First-principles data

ceria (ceric oxide) (Fm-3m, No. 225); HSE06; calculated band gap 3.6 eV; vs measured: band gap = 3.2 eV (fluorite, single crystal, UV-visible absorption)
W2S (P4/nmm, No. 129); optB88-vdW; calculated band gap 0.0 eV
hexagonal GST147; rVV10 (remark: doubtful: the gap is so narrow that the bands may be crossed or inverted); calculated band gap 0.1 eV; vs measured: GeSb4Te7 (amorphous): optical gap = 0.5 eV (film, optical transmission)
dibismuth triselenide (P21/m, No. 11), (100) in-plane biaxial strain of -4.5%, no out-of-plane cell relaxation; r2SCAN; calculated band gap 1.1 eV; vs measured: unstrained Bi2Se3 (tetradymite, R-3m): band gap = 0.27 eV (298 K)
MnCdZnO3 (P-3m1, No. 164), lattice fixed to that of MgCdZnO3; HSE06 (remark: doubtful); calculated band gap 0.9 eV
SbNO (P32, No. 145); HSE06; calculated band gap 2.2 eV
MoZn2Ga (P4/mmm); HSE12s+SOC; calculated band gap 0.0 eV
Mg6TiO8 (Fm-3m, No. 225), +1.5% strain along [001], no Poisson relaxation; DSH; calculated band gap 7.7 eV